How well do first-principles methods describe SiC (Cmc21)?

Volume
- calculated, r2SCAN: 10.6 Å³/atom
- calculated, PBEsol: 10.35 Å³/atom
- calculated, PET-OMat-S (machine-learned potential): 10.49 Å³/atom
- measured: 10.35 Å³/atom (292 K, diffraction)